Computed values

We ran GAM on RhNi3 (Pmmn) and found that its DOS within ~0.2 eV of EF is 1.368 states/eV per atom, its spin polarisation near the Fermi level is -76.52 % and its max. atomic spin moment ms is 1.023 Bohr magnetons.
When a neutral Ru-on-Ti antisite in Ba2TiRuO6 (P4/mmm) (40-atom cell, from the pure elements) is calculated with r2SCAN, the defect formation energy is 6.86 eV.
When substitutional cadmium on the titanium site (CdTi) in orthorhombic perovskite barium metatitanate (Cd doping level: 25%) is calculated with SCAN+rVV10, the max. atomic spin moment ms is 0.188 Bohr magnetons.
We ran r2SCAN on a neutral selenium-site vacancy (VSe) (4-fold site) in SrAg5Se4 (Immm) (30 atoms per supercell, pure elements as reference) (remark: doubtful: it includes the strain energy of another functional's geometry) and found that its defect formation energy is 1.18 eV.
When substitutional lutetium on the titanium site (LuTi) (15-fold site) in Ti5Ge3 (P63/mcm) (on 1 of 20 sublattice sites) is calculated with HSE06, the DOS within ~0.4 eV of EF is 0.429 states/eV per atom.
When Cd3ZnS3Te (Cm) is calculated with Stillinger-Weber (force field), the atomic volume is 25.6 A^3/atom.
We ran r2SCAN on neutral antisite magnesium on the cadmium sublattice (MgCd) (site 1 of 3) in MgCd6ZnS8 (P-42m) (32 atoms per supercell, pure elements as reference) and found that its defect formation energy is -1.68 eV.
We ran r2SCAN+SOC on Cs2PoCl2Br4 (I4/mmm) and found that its average electron effective mass is 1.61 m0.
In experiments on bulk Sr2Cu2ZnO2Se2 (I4/mmm), the band gap is 2.16 eV (powder, diffuse reflectance). When the Sr2Cu2ZnO2Se2(100) surface (I4/mmm) (d_slab = 8.1 Å) is calculated with EV93, the calculated smallest direct gap is 0.455 eV.
We ran LDA on substitutional selenium on the arsenic site (SeAs) in Li3YAs2 (C2/m) (on 1 of 8 sublattice sites) and found that its calculated largest energy gap near the Fermi level is 0.210 eV and its calculated gap between the highest occupied and lowest unoccupied levels is 0.000 eV.
When substitutional arsenic on the nitrogen site (AsN) in Ca3ZnN (Pm-3m) (on 1 of 8 sublattice sites) is calculated with vdW-DF, the DOS within ~0.4 eV of EF is 0.683 states/eV per atom.
We ran HISS+SOC on the Sr2Pb(001) surface (Pnma) (d_slab = 10.1 Å) (remark: doubtful: the k-points may have missed a band edge, or a crossing of bands) and found that its calculated electronic band gap is 0.15 eV.
When CaAuAl (P-62m) is calculated with r2SCAN, the DOS within ~0.2 eV of EF is 0.516 states/eV per atom.
We ran PBEsol on the CaZnAs(100) surface (C2/m) (d_slab = 9.8 Å) and found that its work function is 3.26 eV.
When the (101) surface of Ti5Ru4Rh (P4/mmm) (12.0 Å film) is calculated with optB88-vdW, the calculated electronic band gap is 0.00 eV.
We ran HSE06 on a (311)-oriented surface of purple plague (gold dialuminide) (Fm-3m) (d_slab = 5.4 Å) (remark: doubtful) and found that its DOS within ~0.2 eV of EF is 0.365 states/eV per atom.